Calculated properties

| formula | space group | system | observed | method | remark | result |
|---|---|---|---|---|---|---|
| MgTaNi2 | P4/mmm | - | - | SevenNet-l3i5 (machine-learned potential) | - | formation energy -0.2 eV/atom |
| SrCaPd2O6 | Amm2 | -2.4% uniaxial strain along [010] | - | MACE-MPA-0 (machine-learned potential) | - | volume 12 Å³/atom |
| Y4Au2InGa | R-3m | - | - | PBEsol | - | density of states within about 0.2 eV of the Fermi level 0.809 states/eV per atom |
| TaMo | Fd-3m | - | - | PET-OMat-S (machine-learned potential) | - | shear modulus (Hill average) 63.24 GPa; Young's modulus (Hill average) 173.3 GPa; elastic constant C11 316.1 GPa; elastic constant C12 175.4 GPa; elastic constant C44 58.90 GPa; Poisson's ratio (Hill average) 0.370 |
| orthorhombic GaLiSe2 | Ibam, No. 72 | - | GaLiSe2 (Pna21): band gap 3.34 eV (single crystal, 298 K) | mTASK | - | theoretical band gap 2.9 eV |
| tetragonal SnMnMg | P4/nmm, No. 129 | nonmagnetic calculation | - | PBEsol | - | density of states within about 0.4 eV of the Fermi level 1.332 states/eV per atom; energy relative to the ferromagnetic start 481.0 meV per Mn atom |
| cubic AlPdLi2 | F-43m, No. 216 | - | volume 13.72 Å³/atom (diffraction) | r²SCAN | - | volume 14 Å³/atom |
| tetragonal SnAgMn2Te4 | I-42m, No. 121 | - | - | revTPSS | - | density of states within about 0.2 eV of the Fermi level 0.496 states/eV per atom; largest spin moment on one atom 4.115 μB |
| monoclinic Ta2TiSe4 | C2/m, No. 12 | - | - | HSE06 | - | largest spin moment on one atom 1.228 μB |
| trigonal Ni7RuGe4 | P-3m1, No. 164 | - | - | SevenNet-0 (machine-learned potential) | - | elastic constant C11 218.6 GPa; elastic constant C12 213.8 GPa; elastic constant C13 119.2 GPa; elastic constant C33 224.8 GPa; elastic constant C44 16.28 GPa |
| FePt4Mn4 | I4/mmm | - | - | PBEsol | doubtful | density of states within about 0.2 eV of the Fermi level 1.025 states/eV per atom; spin polarisation near the Fermi level -0.63 %; largest spin moment on one atom 2.101 μB |
| orthorhombic AuPt5 | Cmmm, No. 65 | at the lattice parameters of Pt5Ni | - | PBEsol | - | density of states within about 0.2 eV of the Fermi level 1.296 states/eV per atom |